First-principles data

According to revPBE, the (001) facet of Cd2As3I [No. 15] (11.7 Å film) (remark: doubtful: the gap is so narrow that the bands may be crossed or inverted) has a calculated VBM–CBM gap of 0.08 eV.

According to PBE, titanium incorporated on the cobalt sublattice in ZnCo2S4 [No. 141] (1 in 8) has a calculated max. energy gap near E_F of 0.483 eV and a calculated electronic gap between occupied and empty levels of 0.000 eV.

At the PBEsol level, the (001) facet of LaTiGe2 [No. 63] (4.1 Å film) shows a mean nearest-neighbour distance of 2.677 Å, a film thickness t from the outermost nuclear positions of 2.298 Å and a closest atom–atom distance of 2.537 Å.

According to RPBE, sulfur incorporated on the nitrogen sublattice in Zr2CN [No. 47] (under +3% of biaxial strain in the (100) plane ({110} on the underlying cubic axes), 1 in 8) (remark: doubtful: it includes the strain energy of another functional's geometry) has an energy of substitution of 1.31 eV.

At the LDA level, 3R-MoS2 shows a harmonic mean of the directional hole effective masses of 0.663 m_0. In the lab, MoS2 (2H, P63/mmc) shows a hole mass of 0.8 m_e (in the basal plane, 20 K, ARPES).

At the PBE+D3(BJ) level, a nanosheet of Sn2S3Se [No. 8] (1 layer) (remark: doubtful) shows a harmonic mean of the directional hole effective masses of 0.468 m_0.

At the PET-OMat-S (machine-learned potential) level, Fe3CuCo4Mn4Ni4 [I4mm] shows a V/N of 11.8 A^3/atom.

According to r2SCAN+rVV10, a nanosheet of GeSb2Se4 [No. 160] (2 layers) (remark: doubtful) has an electron work function of 4.56 eV.

According to SevenNet-l3i5 (machine-learned potential), N substituting for O in alpha-SnO [P4/nmm] (1 in 16) (remark: doubtful: it includes the strain energy of another functional's geometry) has an energy of substitution of 3.41 eV.

According to PBE+D3(BJ), a nanosheet of Sc4Se3Te3 [No. 10] (2 layers) has a mean nearest-neighbour distance of 2.706 Å, a vertical distance between the top and bottom atoms of 16.42 Å and an average layer spacing d_avg of 9.630 Å.

At the optB88-vdW level, a (110) thin film of CuZnO2 (about 8 Å thick ({110} on the underlying tetragonal axes), with Mg for the outermost Cu) (remark: doubtful: the run may have ended in a false, metastable or unconverged electronic or spin state) shows an electron work function of 4.07 eV.

According to PBEsol, ZnTe [P6422] has a formation energy per atom of -0.27 eV/atom. Measurements on ZnTe (F-43m) find a formation enthalpy of -117.57 kJ/mol.

According to PET-OMat-S (machine-learned potential), GeSnC2 [R3m] has a V/N of 14.8 A^3/atom.

According to WC, a neutral missing tin atom in PbSnSTe [No. 160] (28-atom cell, from the pure elements) (remark: doubtful: it includes the strain energy of another functional's geometry) has a formation enthalpy of 1.90 eV.

According to LDA, the (110) facet of AuCd-type MoIr (10.6 Å film) has an electron work function of 4.81 eV.

At the GLLB-SC level, a nanosheet of WMoS2Se2 [No. 6] (2 layers) shows a calculated minimum direct energy gap of 1.921 eV. In experiments on WMoS2Se2 (alloy, P63/mmc), the optical gap is 1.74 eV (nanostructure, UV-Vis absorbance).